HfZrSi₂O₈ (I4̄m2), (001)-plane biaxial strain: -3%
functional: PBE0@PBE
calculated smallest direct gap: 8.503 eV

InGaAl₂Se₆ (R3)
functional: MACE-MPA-0 (machine-learned potential)
remark: without LO-TO splitting
highest zone-center phonon: 254 cm-1

ScSe (P-3m1), +2% biaxial strain in the (0001) plane
functional: PBE+D3(BJ)
density of states within about 0.4 eV of the Fermi level: 0.466 states/eV per atom
energy relative to the unstrained cell: 6.118 meV/atom
mean in-plane stress, positive in tension: 2.235 GPa

MgCd₂ZnSe₄ (P1)
functional: GGA-PBEsol
volume: 26.2 Å³/atom

CsAlSeTe (Fmmm), uniaxial [010] strain of +3%, laterally clamped
functional: GGA-PBE
energy relative to the unstrained cell: 1.896 meV/atom
uniaxial stress, positive in tension: 0.569 GPa

VSSe (P6̄m2), fixed MoSSe cell
functional: LDA
magnetic moment: 0.17 μB/atom

InSc₃O₆ (R3), (0001)-plane biaxial strain: -1%
functional: GGA-PBE
calculated band gap: 3.94 eV

CdHgTe₂ (P3m1)
functional: GGA-PBEsol
lattice constant a: 4.596 Å
lattice constant c: 7.533 Å
density: 6.846 g/cm³
mean distance to the nearest neighbour: 2.816 Å
shortest distance from Cd to its first shell of neighbours: 2.813 Å
longest distance from Cd to its first shell of neighbours: 2.822 Å

cubic strontium titanate (Pm3̄m), under uniaxial strain of +1.2% in the [110] direction
functional: GGA-PBEsol
lowest optical phonon at the zone centre (negative if imaginary): -109.8 cm⁻¹
mean electronic relative permittivity: 6.372
long-wavelength refractive index (mean over directions): 2.524
lab value: unstrained SrTiO3 (Pm-3m): refractive index 2.4254 (at 560 nm, 293 K); unstrained SrTiO3 (perovskite, Pm-3m): electronic permittivity 5.2

4H-carbon
functional: Tersoff (force field)
bulk modulus: 426 GPa
lab value: C (diamond, Fd-3m): bulk modulus 442 GPa (ultrasonic measurement)

Au₂Ga₂Se₃Te (P3m1)
functional: PBE+D3(BJ)
volume: 24.5 Å³/atom

MoCoAl10 (R-3)
functional: EAM (force field)
remark: doubtful: it relaxed to a cell whose proportions differ from the given one's by over 8%
bulk modulus: 77 GPa

Pb4S3Se (Pmmm), -3.6% biaxial strain in the (001) plane
functional: GGA-PBEsol
volume: 25.2 Å³/atom

CsPbI₃ (cesium lead iodide) (Pm3̄m)
functional: HSE06
calculated smallest direct gap: 1.668 eV

BaWP₂O₈ (C2/m)
functional: GGA-PBEsol
formation energy: -2.38 eV/atom

Cr₃Re₂B (P4₁32)
functional: GGA-PBE
lattice constant a: 6.613 Å

Co₃PdPt₂ (P3m1), fixed Co₃PdNi₂ cell
functional: GGA-PBE
magnetic moment: 1.02 μB/atom

CdTiH₃F₃ (Pmmm), under uniaxial strain of +2.4% in the [010] direction
functional: rev-vdW-DF2
magnetic moment: 0.05 μB/atom

TlSe-type thallium indium ditelluride, fixed TlInSe₂ cell
functional: GGA-PBEsol
density of states within about 0.2 eV of the Fermi level: 0.060 states/eV per atom

ScBa₂BiO₆ (P4/mmm), P4/mmm-ordered, unlike-pair fraction 67%
functional: r2SCAN+rVV10
remark: doubtful: it includes the strain energy of another functional's geometry
energy relative to the P4/mmm order with 33% unlike pairs: -25.42 meV/atom

24R-zinc sulfide (R3m), under uniaxial strain of +1% in the [0001] direction
functional: GGA-PBEsol
volume: 19.3 Å³/atom
lab value: unstrained ZnS (8-layer polytype, P63mc): volume 19.71 Å³/atom (diffraction)

Ru3Co6Ag5 (P3m1)
functional: GGA-PBEsol
formation energy: 0.28 eV/atom

Ga₅InN₆ (R3)
functional: GGA-PBEsol
hole mass (harmonic mean over directions): 0.387 m_e

Ga₃AlP₃As (Cm), under uniaxial strain of +3% in the [010] direction
functional: MACE-MPA-0 (machine-learned potential)
energy relative to the unstrained cell: 6.486 meV/atom
uniaxial stress, positive in tension: 3.180 GPa